Computed values

r2SCAN+D3(BJ) gives SiO₂ (space group Cc, monoclinic) (remark: doubtful: it includes the strain energy of another functional's geometry) an E_form of -3.0 eV/atom. In experiments on it, the formation enthalpy is -907.4 kJ/mol (298.15 K, assessed thermochemical data).

SevenNet-0 (machine-learned potential) gives ZnIrFe₂ (space group P4/mmm, tetragonal) an elastic modulus C11 of 93.54 GPa, an elastic modulus C12 of 148.8 GPa, an elastic modulus C13 of 126.1 GPa, an elastic modulus C33 of 291.4 GPa and an elastic modulus C44 of 35.47 GPa.

PET-MAD-S 1.6 (machine-learned potential) predicts that Zn₅Hg₃S₇Se (space group P3m1, trigonal) has an elastic modulus C44 of 18.83 GPa, a polycrystalline Poisson's ratio ν (Hill average) of 0.342, a longitudinal sound velocity vl (polycrystalline) of 4.060 km/s, a polycrystalline transverse sound velocity of 1.992 km/s and a Debye temperature derived from elastic moduli of 236.7 K.

AM05 predicts that Hg₂Pb₂S₃Se (space group R3̄m, rhombohedral) (remark: doubtful: it includes the strain energy of another functional's geometry) has an E_form of -0.2 eV/atom.

DFT (PBEsol) gives InGaSe3 (space group Cc) a bulk elastic modulus of 29 GPa.

HSE06 hybrid DFT predicts that CrInO₂ (space group R3̄m, rhombohedral) (+0.5% biaxial strain parallel to (112̄0)) has a net spin moment of 0.8 μB/atom.

DFT-LDA gives Cd₂GeS₄ (space group I4̄, tetragonal) a cell volume per atom of 22 Å^3/atom.

DFT (PBEsol) gives AlFe₂Ge (space group Fm3̄m, cubic) an E_form of -0.3 eV/atom.

AM05 gives Al₄ZnCa (space group F4̄3m, cubic) a cell volume per atom of 19 Å^3/atom.

r2SCAN+D3(BJ)-ATM predicts that SnTiO₄ (space group I4̄m2, tetragonal) (remark: without LO-TO splitting) has a highest-frequency Γ mode without LO–TO splitting of 787 cm-1.

GFN1-xTB (tight binding) gives Ag₂TeI₄ (space group I4/m, tetragonal) a calculated E_gap of 2.6 eV.

r2SCAN meta-GGA predicts that GaAlSe3 (space group Cc) has a cell volume per atom of 25 Å^3/atom.